Calculated properties

Q: What does HSE06@PBE give for a 2D sheet of InGaS₂ in R3m (number of layers: 4) (remark: doubtful)?
A: The conduction band minimum below the vacuum level is 5.21 eV.

Q: What does PBE give for ScAlCTe in R3m?
A: The calculated largest spacing between adjacent energy levels near the Fermi level is 0.661 eV and the calculated electronic gap between occupied and empty levels is 0.661 eV.

Q: What does r2SCAN give for a 2D sheet of HfSn₂Te₃S₂Se?
A: The average DOS within approximately ±0.4 eV of the Fermi level is 0.209 states/eV per atom.

Task: estimate the PBEsol result for the (010) ScCu₂InO₄ surface in C2/m (t_film = 6.5 Å).
Answer: γ_surf 0.98 J/m²

Q: What does PBEsol give for Zn₈S₆SeTe in Cm?
A: The average electron effective mass is 0.15 mₑ.

Q: What does LDA give for the (100) Ga₅P₂As₃ surface in Imm2 (t_film = 7.9 Å) (remark: doubtful: the k-points may have missed a band edge, or a crossing of bands)?
A: The calculated E_gap is 1.07 eV.
As measured, bulk GaAs0.6P0.4 (alloy, F-43m) has a band gap of 1.91 eV (300 K).

Task: estimate the PBEsol+D3 result for the (100) surface of GaAlS3 in C2/m (15.1 Å film).
Answer: ionization energy 6.27 eV

Task: estimate the PBEsol result for the (0001) D019 Mg₃Sn surface (t_film = 10.3 Å).
Answer: γ_surf 0.54 J/m²

Q: What does SevenNet-l3i5 (machine-learned potential) give for the (001) rutile GeO₂ surface in P4₂/mnm (t_film = 8.7 Å)?
A: The γ_surf is 1.80 J/m².

Task: estimate the vdW-DF-cx result for a 2D sheet of GeScSbSe₄ in R3m (number of layers: 2).
Answer: cleavage energy E_cl 0.37 J/m²

Q: What does PBE give for the (11-20) surface of PtCuGaAs in P3m1 (7.6 Å film)?
A: The average DOS within approximately ±0.2 eV of the Fermi level is 0.409 states/eV per atom.

Task: estimate the PBEsol result for the (11-20) surface of In2Ga2AlP5 in R3m (6.0 Å film).
Answer: ionization energy 5.39 eV

Q: What does PBEsol give for Mg substituting for In (MgIn) (site 2 of 5) in In₅As₂Sb₃ in R3m (dopant: Mg, 20%) (remark: doubtful)?
A: The average DOS within approximately ±0.4 eV of the Fermi level is 0.314 states/eV per atom.

Task: estimate the r2SCAN result for Ta₂AgAl₅ in P4/mmm.
Answer: a-axis length 3.891 Å and lattice parameter c 8.584 Å

Q: What does r2SCAN give for a neutral Ta-on-W antisite in W2Ta3 in Fmmm (35-atom cell, Ta-rich)?
A: The energy of formation is -0.10 eV.

Q: What does SevenNet-l3i5 (machine-learned potential) give for the (110) surface of Heusler VMn2Al in Fm-3m (8.1 Å film)?
A: The γ_surf is 2.08 J/m².

Task: estimate the PBE+D3(BJ) result for a 2D sheet of HfSnSe₄ in P2/m (number of layers: 2).
Answer: average DOS within approximately ±0.2 eV of the Fermi level 0.214 states/eV per atom

Q: What does PBEsol give for a neutral vacant As site (VAs) (site 1 of 4) in Ga₃SbAs₂ in P3m1 (pure-element reservoirs, 48-atom supercell) (remark: doubtful)?
A: The energy of formation is 2.63 eV.

Task: estimate the r2SCAN+D3(BJ) result for InGaSeTe in Cm.
Answer: calculated direct gap E_g,dir 0.709 eV

Task: estimate the PBE result for WP₂ in Cmc2₁.
Answer: a-axis length 3.188 Å, b 11.21 Å and lattice parameter c 5.003 Å
Measurements on it find a = 3.168, b = 11.165, c = 4.975 Å (295 K, X-ray diffraction, on the paper's own axes).

Q: What does PBEsol+D3(BJ) give for the (11-20) surface of In3Al2P4As in R3m (4.0 Å film)?
A: The conduction band minimum below the vacuum level is 3.54 eV.

Task: estimate the PBE result for a film with its surfaces parallel to the (001) planes of LiAg (thickness t ≈ 9 Å).
Answer: work function φ 3.31 eV

Q: What does rev-vdW-DF2 give for a 2D sheet of TiPt₂S₂Se₄ in Cm (number of layers: 2) (remark: doubtful)?
A: The ionization energy is 5.67 eV.

Q: What does HSE06 give for MnNiTi₂O₆ in R3 (remark: not the ground state)?
A: The total magnetic moment per atom is 0.70 Bohr magnetons per atom.